crystal & space group & system & method & remark & average volume per atom [Å³/atom] & experiment \\
\hline
Ru$_{3}$Rh$_{2}$Pt & P3m1 & - & MS2 & - & 14 & - \\
Zn$_{3}$CdGa$_{2}$P$_{2}$N$_{8}$ & P1 & - & PET-MAD-S 1.6 (machine-learned potential) & - & 11 & - \\
CrCdInF6 & P312 & - & SevenNet-l3i5 (machine-learned potential) & - & 18 & - \\
HfZr$_{2}$GeO$_{8}$ & P$\bar{4}$2m & - & PBEsol & - & 11 & - \\
CoGeSi & F$\bar{4}$3m & - & r2SCAN+rVV10 & - & 13 & - \\
Ga3AlP2As2 & Pmm2 & at 1 GPa & r2SCAN & - & 21 & - \\
ZnCd3Te4 & R3m & - & r2SCAN & - & 34 & - \\
Sr3CaAg6In2 & Pm & - & r2SCAN & - & 26 & - \\
TiMo$_{7}$ & P4/mmm & - & EAM (force field) & - & 16 & - \\
Cs$_{2}$WO$_{2}$S$_{2}$ & C2/c & -1.5% biaxial strain in the (001) plane & PET-OMat-S (machine-learned potential) & - & 31 & - \\
B20 CoSi & P2$_{1}$3 & -2.4% uniaxial strain along [110] & HSE12s & - & 10 & - \\
CsTaO$_{3}$ & R$\bar{3}$ & - & PBEsol & - & 18 & - \\
K$_{2}$MgZn$_{2}$Se$_{4}$ & C2/m & - & r2SCAN-L & - & 25 & - \\
YZr$_{3}$ & P6$_{3}$/mmc & - & PET-OMat-S (machine-learned potential) & - & 25 & - \\
Ba$_{3}$SrHf$_{2}$SeS$_{7}$ & P1 & - & PBEsol & - & 30 & - \\
CsRbV$_{2}$As$_{4}$ & F$\bar{4}$3m & - & PBEsol & - & 36 & - \\
rhombohedral β-CuCNS & - & - & rev-vdW-DF2 & - & 17 & CuCNS (Pbca): volume 16.53 Å³/atom (diffraction) \\
Ag$_{3}$NbS$_{2}$TeSe & Cm & +1% biaxial strain in the (001) plane & vdW-DF3-opt1 & - & 28 & - \\
Ag$_{2}$In & Cmcm & -0.75% biaxial strain in the (001) plane & HSE06 & - & 19 & - \\
Rb$_{2}$NaAgTiSe$_{4}$ & C222 & - & MACE-MPA-0+D3(BJ) (machine-learned potential) & - & 30 & - \\
La$_{4}$SnSe$_{3}$ & I4/mmm & - & HSE06 & - & 30 & - \\
HgP$_{2}$ & P6$_{3}$/mmc & - & vdW-DF & - & 24 & - \\
ScPd$_{2}$Cu & P4/mmm & - & LDA & - & 14 & - \\
SnGeSeTe & R3m & at 1 GPa & LDA & - & 25 & - \\
AuCuSb & F-43m & - & LDA & - & 20 & - \\
CaPdGa$_{2}$Ge & I4mm & - & PBEsol & - & 19 & - \\
InAu2Sb & R-3m & - & PET-OMat-S (machine-learned potential) & doubtful: it relaxed to a cell whose proportions differ from the given one's by over 8% & 24 & - \\
MgZnPb$_{2}$As$_{4}$ & I$\bar{4}$ & - & vdW-DF3-opt1 & - & 28 & - \\
SnSb$_{4}$Se$_{7}$ & P$\bar{3}$m1 & - & rVV10 & - & 28 & - \\
Rb$_{2}$IBrF$_{2}$ & Cmcm & - & PBEsol & - & 28 & - \\
Ga$_{2}$B$_{2}$P$_{3}$Sb & R3m & - & PET-MAD-S 1.6 (machine-learned potential) & - & 17 & - \\
TiRhCuGa & F-43m & -1.2% biaxial strain in the (111) plane & PET-OMat-S (machine-learned potential) & - & 14 & - \\